Pt<sub>2</sub>Ni<sub>2</sub>SiGe<sub>3</sub> (#6)
functional: PBEsol
cell volume per atom: 14.5 Å³/atom

CuAu-I-type MnPt
functional: PBE
density of electronic states g(E) within roughly 0.4 eV on either side of the Fermi level: 0.527 states/eV per atom
highest spin magnetic moment among all atomic sites: 3.624 Bohr magnetons
observed: ordered moment = 4.3 μB (for Mn, neutron diffraction)

YTaB<sub>4</sub> (#47)
functional: PET-OMAD-S (machine-learned potential)
E<sub>f</sub>: -0.74 eV atom⁻¹

Sr2TiFeO6 (Fm-3m)
functional: SevenNet-l3i5 (machine-learned potential)
cell volume per atom: 12.3 Å³/atom

Fe<sub>3</sub>GaO (#221)
functional: PBEsol
total magnetic moment per atom: 1.05 μ_B/atom

Ag<sub>3</sub>Sb (#187), +2% (0001) biaxial strain
functional: PBE
remark: doubtful
density of electronic states g(E) within roughly 0.2 eV on either side of the Fermi level: 0.368 states/eV per atom
mean Fermi speed: 9.261 10⁵ m/s

SrSnO<sub>3</sub> (#221), at 20 GPa
functional: rigid-ion Morse (force field)
cell volume per atom: 12.2 Å³/atom
observed: SrSnO3 (Pnma) at ambient pressure: volume = 13.07 Å³/atom (diffraction)

ZrSnSe<sub>4</sub> (#65), at 1.5 GPa
functional: r2SCAN
lattice constant a: 8.936 Å
unit-cell parameter b: 9.066 Å
lattice parameter c: 3.922 Å
density: 5.497 g cm⁻³
mean NN distance: 2.641 Å
minimum first-shell distance around Se: 2.640 Å

Ni (Fm-3m)
functional: PBE
cell volume per atom: 10.9 Å³/atom
observed: volume = 10.94 Å³/atom (diffraction)

Ge<sub>3</sub>Si<sub>3</sub>N<sub>8</sub> (#174), -3% (0001) biaxial strain
functional: PBE
cell volume per atom: 11.1 Å³/atom

WMo<sub>3</sub>S<sub>4</sub>Se<sub>4</sub> (#156), (0001) biaxial strain, ε<sub>∥</sub> = +2%, ε<sub>⊥</sub> = 0
functional: GFN1-xTB (tight binding)
remark: doubtful: it relaxed to a cell whose proportions differ from the given one's by over 8%
CBM effective mass: 0.87 m₀

hexagonal BaZrSe<sub>3</sub> (#194)
functional: PBEsol
remark: doubtful: it includes the strain energy of another functional's geometry
E<sub>f</sub>: -1.61 eV atom⁻¹